Simulation summary

Compound; Symmetry; Case; Method; Remark; E_form [eV/atom]; expt.
orthorhombic AgTlMnTe2; #22; -; HSE06; -; -0.48; -
orthorhombic MgHg2Zn3Se6; #25; -; PBEsol; -; -0.58; -
Mo3Ru4Co; Cmm2; -; PBEsol; -; 0.11; -
BaLaFe4O7; I-4; -; PBEsol; -; -1.80; -
As2Se3; P-3m1; -; HSE06+D3(BJ); -; -0.09; As2Se3 (phase not stated): formation enthalpy -102.6 kJ/mol
Mn3Sn; Pm-3m; -; r2SCAN; not the ground state; 0.00; -
tetragonal Hf2Ir2Co2InGa; #115; -; PET-OMat-S (machine-learned potential); -; -0.55; -
PbMg2S3; P3m1; -; PBEsol; -; -1.02; -
trigonal Y3Sb2Te; #164; -; LDA; -; -1.37; -
monoclinic Nb2VSiGe5; #5; -; LAK; doubtful: it includes the strain energy of another functional's geometry; -0.18; -
rhombohedral CdGaPSe; #160; -; RPA@r2SCAN; -; -0.54; -
monoclinic Pb3GeSe4; #6; P1 ordered phase; N12; doubtful: it includes the strain energy of another functional's geometry; -0.24; -
monoclinic YSc2InN4; #8; -; PET-OMat-S (machine-learned potential); -; -1.33; -
In2Au4SbBi; Cmme; -; r2SCAN; doubtful: it includes the strain energy of another functional's geometry; -0.10; -
trigonal Ag2Cu4Ni3Sn3; #156; -; r2SCAN; doubtful: it includes the strain energy of another functional's geometry; 0.04; -
monoclinic HfSnS4; #12; -; rev-vdW-DF2; -; -1.06; -
orthorhombic Fr3NaBrCl3; #38; -; PBEsol; -; -1.80; -
monoclinic Fe2Pd8Ga; #12; -; PET-OMat-S (machine-learned potential); -; -0.22; -
MoNbSe2Te2; P3m1; -; PET-MAD-S 1.6 (machine-learned potential); doubtful: it includes the strain energy of another functional's geometry; -0.50; -
rhombohedral TaNb3Fe8; #160; in the ferromagnetic phase; PBEsol; -; -0.21; -
tetragonal Ni3In; #139; -; r2SCAN; -; -0.03; Ni3In (P63/mmc): formation enthalpy -46.93 kJ/mol (298.15 K, experimental value quoted from Schmid)
rhombohedral Ga2Al2B3As7; #160; -; r2SCAN; -; -0.15; -
hexagonal K2AgAuS2; #187; P-6m2 ordering, 50% unlike pairs; PET-OMat-S (machine-learned potential); -; -0.65; -
tetragonal Ce2PdRh5B2; #139; -; PBEsol; -; -0.70; -
hexagonal TaZrSe2; #194; -; r2SCAN+SOC; -; -0.61; -
SrAg2GeS3Se; P21; -; PBEsol; -; -0.73; -
orthorhombic ZrSnSi6C4Ge4; #38; -; PBEsol; -; 0.22; -
monoclinic CaSe2; #15; -; TM; doubtful: it includes the strain energy of another functional's geometry; -1.33; -
rhombohedral Hg3Be2Se4Te; #160; -; LDA; doubtful: it includes the strain energy of another functional's geometry; -0.24; -
hexagonal CePt2Zn3; #191; -; MACE-MPA-0 (machine-learned potential); -; -0.70; -
Cd2CuC10N4O8H14Cl4; P-1; -; PBEsol; -; -0.63; -
Sc2NiVO6; R3; -; PBEsol; doubtful; -2.65; -